Calculated properties

Task: estimate the RS-DDH result for an As_{P}⁰ center (site 2 of 7) in monoclinic AlIn₇P₇As (Pm) (cell size N_atoms = 32).
Answer: computed largest energy gap near the Fermi level 1.220 eV and computed E_gap (HOMO-LUMO) 1.220 eV

Task: estimate the optB88-vdW result for a Pb_{Al} center (next to 3 As and 1 P) in monoclinic Al₃Ga₅P₆As₂ (Cm) (sublattice concentration 1/6).
Answer: computed largest energy gap near the Fermi level 0.703 eV and computed E_gap (HOMO-LUMO) 0.000 eV

Q: What does PBEsol give for an Ag_{Zn} center in rhombohedral ReZnF₆ (R3̄) (sublattice concentration 1/4)?
A: The computed largest energy gap near the Fermi level is 0.958 eV and the computed E_gap (HOMO-LUMO) is 0.000 eV.

Q: What does r2SCAN+rVV10 give for a Bi_{Sb} center (site 2 of 2) in monoclinic Al₅As₂Sb₃ (Cm) (sublattice concentration 1/9)?
A: The computed largest energy gap near the Fermi level is 0.926 eV and the computed E_gap (HOMO-LUMO) is 0.926 eV.

Task: estimate the PBEsol result for a Zr_{Pb} center in tetragonal TiPbO₃ (sublattice concentration 1/8).
Answer: computed largest energy gap near the Fermi level 2.320 eV and computed E_gap (HOMO-LUMO) 0.000 eV

Q: What does r2SCAN+rVV10 give for an As_{S} center in rhombohedral HfCuNS (R3̄m) (sublattice concentration 1/8)?
A: The computed largest energy gap near the Fermi level is 0.594 eV and the computed E_gap (HOMO-LUMO) is 0.000 eV.

Task: estimate the HISS result for triclinic ZrHfY₄O₁₀ (P1̄).
Answer: computed largest energy gap near the Fermi level 6.920 eV and computed E_gap (HOMO-LUMO) 6.920 eV

Task: estimate the HSE06 result for a Sn_{In} center in tetragonal Al₄InP₅ (I4̄m2) (sublattice concentration 1/5).
Answer: computed largest energy gap near the Fermi level 2.171 eV and computed E_gap (HOMO-LUMO) 0.000 eV

Task: estimate the MS1 result for a Te_{S} center in orthorhombic Zn₄SSe₃ (Amm2) (with 16.7% tellurium).
Answer: computed largest energy gap near the Fermi level 1.770 eV and computed E_gap (HOMO-LUMO) 1.770 eV

Q: What does PBEsol give for OsSbTe (P21/c)?
A: The computed largest energy gap near the Fermi level is 0.932 eV and the computed E_gap (HOMO-LUMO) is 0.932 eV.

Task: estimate the LDA result for rhombohedral InSc₄Y₂N₇ (R3̄m).
Answer: computed largest energy gap near the Fermi level 0.243 eV and computed E_gap (HOMO-LUMO) 0.243 eV

Q: What does r2SCAN give for a Ga_{As}⁰ center in monoclinic Al₂Ga₂AsSb₃ (C2) (cell size N_atoms = 32)?
A: The computed largest energy gap near the Fermi level is 0.500 eV and the computed E_gap (HOMO-LUMO) is 0.000 eV.

Task: estimate the BLYP result for a Ge_{Ag} center in hexagonal AlAgO₂ (P6₃/mmc) (sublattice concentration 1/8) (remark: doubtful).
Answer: computed largest energy gap near the Fermi level 0.452 eV
Measurements on undoped AlAgO2 (Pna21) find a band gap of 2.8 eV (powder).

Q: What does HSE06+D3(BJ) give for a vanadium dopant on a molybdenum site in tetragonal MoOCl₄ (I4) (sublattice concentration 1/4)?
A: The computed largest energy gap near the Fermi level is 2.132 eV, the computed E_gap (HOMO-LUMO) is 2.132 eV, the net magnetic moment of the simulation cell (spin only) is 1 μ_B and the largest local spin magnetic moment μ_spin is 0.424 μ_B.

Q: What does HSE06 give for orthorhombic SnMgPAs (I2₁2₁2₁)?
A: The computed largest energy gap near the Fermi level is 1.663 eV and the computed E_gap (HOMO-LUMO) is 1.663 eV.

Q: What does HSE06 give for Mg substituting for Ca in CaWO4 (I41/a) (10% Mg)?
A: The computed largest energy gap near the Fermi level is 5.715 eV and the computed E_gap (HOMO-LUMO) is 5.715 eV.

Q: What does PBEsol give for a Co_{Mg} center (6-fold site) in orthorhombic Mg₂SiO₄ (Cmc2₁) (with 8.33% cobalt) (remark: doubtful)?
A: The computed largest energy gap near the Fermi level is 1.393 eV.
As measured, undoped Mg2SiO4 (forsterite, Pnma) has an optical gap of 7.5 eV (single crystal, onset of absorption, possibly excitonic, band gap may be higher, optical transmission).

Q: What does GW (G₀W₀@r2SCAN) give for a Nb_{Sn} center in cubic Sn₂La₂O₇ (Fd3̄m) (sublattice concentration 1/8)?
A: The computed largest energy gap near the Fermi level is 3.207 eV and the computed E_gap (HOMO-LUMO) is 1.278 eV.
As measured, undoped Sn2La2O7 (pyrochlore, Fd-3m) has a band gap of 4.3 eV.

Task: estimate the LAK result for rhombohedral InScSe₂ (R3m).
Answer: computed largest energy gap near the Fermi level 0.385 eV and computed E_gap (HOMO-LUMO) 0.385 eV

Q: What does r2SCAN give for an Au_{Lu} center in monoclinic VLuO₄ (C2/c) (sublattice concentration 1/4)?
A: The computed largest energy gap near the Fermi level is 1.288 eV and the computed E_gap (HOMO-LUMO) is 1.288 eV.
In the lab, undoped VLuO4 (I41/amd) shows a band gap of 3.87 eV (luminescence excitation spectra).

Task: estimate the evGW0@r2SCAN result for a Ru_{Ge} center in tetragonal GeS₂ (I4̄2d) (sublattice concentration 1/10).
Answer: computed largest energy gap near the Fermi level 1.622 eV and computed E_gap (HOMO-LUMO) 1.622 eV
When undoped GeS2 (amorphous) is measured, the optical gap is 3.15 eV.

Task: estimate the HSE06 result for Ti substituting for Y (site 1 of 2) in Y3Sc4N7 (R-3m) (1 in 9).
Answer: computed largest energy gap near the Fermi level 0.792 eV and computed E_gap (HOMO-LUMO) 0.000 eV

Task: estimate the MN15 result for rhombohedral CdRb₄Cl₆ (R3̄c).
Answer: computed largest energy gap near the Fermi level 6.487 eV and computed E_gap (HOMO-LUMO) 6.487 eV

Q: What does AM05+U give for a neutral S vacancy (site 2 of 3) in BeLa3CrS7 (P63) (24-atom cell) (remark: not the ground state)?
A: The computed largest energy gap near the Fermi level is 0.770 eV and the computed E_gap (HOMO-LUMO) is 0.770 eV.